Computed values

1. cubic PtInSn in F4̄3m: r²SCAN mean atomic volume 22.2 Å^3/atom
2. monoclinic PbSbO₂F in P2₁/m: r2SCAN+rVV10 mean atomic volume 17.3 Å^3/atom
3. BaS2 in Immm: GGA-PBEsol mean atomic volume 29.2 Å^3/atom; vs experiment: BaS2 (C2/c): volume 29.04 Å³/atom (diffraction)
4. cubic Ir₂CuAl in Fm3̄m: PET-OMat-S (machine-learned potential) mean atomic volume 13.5 Å^3/atom
5. tetragonal SrHfPd₂Al in I4̄m2: MACE-MPA-0 (machine-learned potential) mean atomic volume 21.9 Å^3/atom
6. hexagonal YTaN₂ in P6₃/mmc: GGA-PBEsol mean atomic volume 11.8 Å^3/atom
7. tetragonal ordered Sr₀.₇₅Ca₀.₂₅F₂ in I4/mmm: HSE12s mean atomic volume 15.4 Å^3/atom
8. TaCuAl4 in P4/mmm: LDA mean atomic volume 17.2 Å^3/atom
9. Cd5HgTe6 in P3m1: LDA mean atomic volume 33.6 Å^3/atom
10. tetragonal SrScAs in P4/nmm: vdW-DF3-opt2 mean atomic volume 27.8 Å^3/atom
11. rock-salt gallium monotelluride, under biaxial strain of +1.5% in the (001) plane: r²SCAN mean atomic volume 25.6 Å^3/atom; vs experiment: unstrained GaTe (C2/m): volume 29.94 Å³/atom (diffraction)
12. orthorhombic ordered Cd₀.₅Hg₀.₅S₀.₂₅Se₀.₂₅Te₀.₅ in Cmm2: GGA-PBEsol mean atomic volume 30.4 Å^3/atom